Simulation summary

r²SCAN gives Ga substituting for Sc (next to 2 As, 3 Sb and 1 Te) in Sc4Sb2AsTe (space group P2/m) (1 in 16) a lattice parameter a of 7.095 Å, a lattice parameter b of 4.096 Å, a c-axis length of 7.100 Å, a ⟨dNN⟩ (dopant site, 6-fold coordination) of 2.926 Å and a per-atom volume change ΔV/V0 of 0.900 %.
GGA-PBEsol gives In substituting for Zn in EuZn2Sb2 (space group P-3m1) (under -2% of biaxial strain in the (0001) plane (on the ordered crystal's own axes), 1 in 12) a lattice parameter a of 4.388 Å, a c-axis length of 7.438 Å, a ⟨dNN⟩ (dopant site, 4-fold coordination) of 2.820 Å and a per-atom volume change ΔV/V0 of 0.608 %.
r²SCAN predicts that In2Ga2Al3Sb7 (space group Imm2) has a lattice parameter a of 4.434 Å, a lattice parameter b of 31.06 Å and a c-axis length of 6.259 Å.
GGA-PBEsol gives Sc2InHf2N5 (space group #12) a lattice parameter a of 5.519 Å, a lattice parameter b of 3.186 Å and a c-axis length of 13.32 Å.
r²SCAN gives Sc6Ag5Sn (space group #71) a lattice parameter a of 4.862 Å, a lattice parameter b of 6.885 Å, a c-axis length of 14.62 Å, a calculated density of 6.296 g/cm^3, an average nearest-neighbor distance of 2.933 Å and a separation of the closest pair of atoms of 2.916 Å.
r²SCAN gives a Mo atom occupying a Ti lattice site (3-fold site) in Hf4Ti4C5 (space group #160) (Mo doping level: 6.25%) a lattice parameter a of 6.343 Å, a c-axis length of 15.48 Å, a ⟨dNN⟩ (dopant site, 3-fold coordination) of 2.113 Å and a per-atom volume change ΔV/V0 of -0.224 %.
In experiments on SrGa2B2O7 (Cmcm), a = 11.726, b = 8.374, c = 5.706 Å (single crystal, single-crystal X-ray diffraction, on the paper's own axes). HSE gives SrGa2B2O7 (space group Cmcm) a lattice parameter a of 11.75 Å, a lattice parameter b of 8.360 Å and a c-axis length of 5.745 Å.
GGA-PBEsol predicts that a film with its surfaces parallel to the (11-20) planes of HgBiAs (~8 Å thick) has a lattice parameter a of 6.260 Å, a lattice parameter b of 6.934 Å, an average nearest-neighbor distance of 2.774 Å and an out-of-plane distance between the outermost atoms of 7.125 Å.
r²SCAN predicts that a Mo atom occupying a Hf lattice site in HfTa2N (space group #129) (1/8 substitution) has a lattice parameter a of 3.264 Å, a c-axis length of 11.24 Å, a ⟨dNN⟩ (dopant site, 5-fold coordination) of 2.337 Å and a per-atom volume change ΔV/V0 of -0.941 %.
r²SCAN gives a W atom occupying a Zr lattice site in Zr2GaSb3 (space group #115) (1/8 substitution) a lattice parameter a of 3.908 Å, a c-axis length of 8.683 Å, a ⟨dNN⟩ (dopant site, 9-fold coordination) of 2.917 Å and a per-atom volume change ΔV/V0 of -2.176 %.
r²SCAN predicts that Mn substituting for Ti in Ti2V3Fe (space group R-3m) (1 in 8) has a lattice parameter a of 4.989 Å, a c-axis length of 11.67 Å, a ⟨dNN⟩ (dopant site, 16-fold coordination) of 2.910 Å and a per-atom volume change ΔV/V0 of -0.305 %.
r²SCAN gives Ti2GaGe3 (space group #38) a lattice parameter a of 3.671 Å, a lattice parameter b of 3.661 Å, a c-axis length of 14.17 Å, a calculated density of 6.687 g/cm^3, an average nearest-neighbor distance of 2.608 Å and a separation of the closest pair of atoms of 2.588 Å.